Computed values

[optB86b-vdW] MgCd2Hg2Se5 in I-4m2, -3.6% uniaxial strain along [110]: atomic volume = 28.7 Å³/atom
[GGA-PBEsol] Rb2TiBr6 in I4/m: atomic volume = 31.3 Å³/atom
[DFT-LDA] Sc2Se3 in Immm: atomic volume = 23.0 Å³/atom
[PET-MAD-S 1.6 (machine-learned potential)] In6As2PSb3 in C2/m: atomic volume = 25.1 Å³/atom
[HISS] SrRhSn in P4/nmm: atomic volume = 25.6 Å³/atom
[SOGGA] NaInS2 in P3m1: atomic volume = 22.7 Å³/atom; vs experiment: NaInS2 (R-3m): volume 20.76 Å³/atom (diffraction)
[r²SCAN] FeAgO4 in I-4: atomic volume = 14.0 Å³/atom
[GGA-PBEsol] stannite Cu2CdGeSe4 in I-42m: atomic volume = 22.6 Å³/atom